Simulation summary

* β-GaN: GFN1-xTB (tight binding) V/N 12.9 Å3/atom; vs measured: GaN (P63mc): volume 11.52 Å³/atom (diffraction)
* Zn2SnGeP4 (I-4), +3.6% shear strain between [100] and [001]: r2SCAN meta-GGA lowest q = 0 optical phonon frequency ν_opt (minus sign if imaginary) 92.77 cm^-1, average ε_∞ 10.63, long-wavelength refractive index n_∞ averaged over polarisation directions 3.260
* hexagonal GaTe (P63/mmc), +1.2% uniaxial strain along [1-100]: r²SCAN+D3(BJ) (remark: without LO-TO splitting) ω_max(Γ) 287 cm^-1; vs measured: GaTe (P63/mmc): highest zone-centre phonon 287.3 cm⁻¹ (film, 9 nm, Raman)
* trigonal Si6GeC5 (P31m), shear strain of +4.5% between the [1-100] and [0001] directions: B1WC calculated energy gap 2.26 eV
* tetragonal Nb2Te (P4/nmm): HSE06+D3(BJ) D(E) averaged from about 0.2 eV below to about 0.2 eV above E_F 0.501 states/eV per atom
* Be2Zn2TeS3 (Pm): SG4 static ε_r 9.0
* triclinic ordered Na0.75Li0.25HS (P1): HSE06 hybrid DFT calculated minimum direct band gap 4.441 eV
* rhombohedral Al3NiTi2 (R-3m), lattice fixed to that of Ti2PdAl3: DFT (PBEsol) (remark: without LO-TO splitting) ω_max(Γ) 506 cm^-1
* tetragonal SnGdN (P4/nmm): PBEsol+SOC magnetic moment 2.18 μB/atom
* Sn3Si7 (R3m), on the lattice of Ge3Si7: HSE06 hybrid DFT calculated energy gap 0.00 eV
* Ba4Ge3O10 (I4/mmm), +0.75% uniaxial strain along [110]: PET-MAD-S 1.6+D3(BJ) (machine-learned potential) lowest q = 0 optical phonon frequency ν_opt (minus sign if imaginary) 67.78 cm^-1
* monoclinic CsCl2 (C2/m): DFT (PBEsol) V/N 37.6 Å3/atom
* monoclinic Ni2CuPt3Nb6 (C2/m): HSE06 hybrid DFT V/N 15.1 Å3/atom
* orthorhombic ordered HfIn0.5Ga0.5 (Amm2): PET-OMat-S (machine-learned potential) V/N 20.5 Å3/atom
* orthorhombic VMgNaO4 (Cmcm): SCAN hole effective mass (harmonic mean over directions) 2.752 m_e
* Hf2CSn MAX phase: r2SCAN meta-GGA formation energy -0.86 eV per atom
* triclinic InZnAgTe2Se (P1): r²SCAN+D4+SOC (remark: doubtful: it includes the strain energy of another functional's geometry) ΔE_mix vs. Cm AgZnInTe3 and Cm AgZnInSe3 6.480 meV per atom
* Sr2GaO3H (I4mm): r2SCAN meta-GGA V/N 13.6 Å3/atom
* rhombohedral ordered In0.6Al0.4As0.2Sb0.8 (R3m), 4.5 GPa: DFT (PBEsol) lowest q = 0 optical phonon frequency ν_opt (minus sign if imaginary) 19.55 cm^-1
* trigonal TiW2SiC4 (P3m1): BEEF-vdW V/N 12.4 Å3/atom
* trigonal CdSr2O3 (P-3m1): DFT (PBEsol) formation energy -2.24 eV per atom
* TlAlS2 (I-4m2), on the lattice of KAlS2: B3PW91 calculated minimum direct band gap 3.376 eV
* monoclinic Lu3YC2F4 (Cm): r2SCAN meta-GGA (remark: doubtful: two programs disagree under PBEsol) unit-cell edge length a 14.90 Å, lattice parameter β (conventional cell) 97.81 degrees
* rhombohedral PtRbF6 (R-3), lattice fixed to that of KPtF6: r2SCAN meta-GGA average nearest-neighbor distance 2.016 Å, average distance from the Rb site to its 12 nearest neighbors 2.903 Å
* orthorhombic Zn2MgSSe2 (Cmc2_1): r²SCAN+SOC (remark: doubtful: it includes the strain energy of another functional's geometry) formation energy -1.10 eV per atom
* orthorhombic WTaB (Cmcm): r2SCAN meta-GGA formation energy -0.59 eV per atom
* 2H-WSe2, shear strain of +1.5% between the [11-20] and [0001] directions: evGW@r²SCAN calculated energy gap 1.52 eV; vs measured: unstrained WSe2 (layer-type, P63/mmc): band gap 1.2 eV
* trigonal Ga2AlAs2Sb (P3m1): r2SCAN meta-GGA formation energy -0.36 eV per atom
* tetragonal Cu4W (I4/mmm): DFT (PBEsol) isotropic shear modulus μ (Hill approximation) 74.56 GPa, polycrystalline Young's modulus (Hill) 198.4 GPa, C11 333.6 GPa, C12 120.6 GPa, C13 156.4 GPa, C33 235.4 GPa
* CsNbS2 (P-6m2): DFT (PBEsol) bulk modulus B_0 76 GPa
* Cu2CdSiSe4 (I-42m): DFT-LDA formation energy -0.36 eV per atom
* trigonal Al6P2As3Sb (P3m1): optB86b-vdW hole effective mass (harmonic mean over directions) 0.287 m_e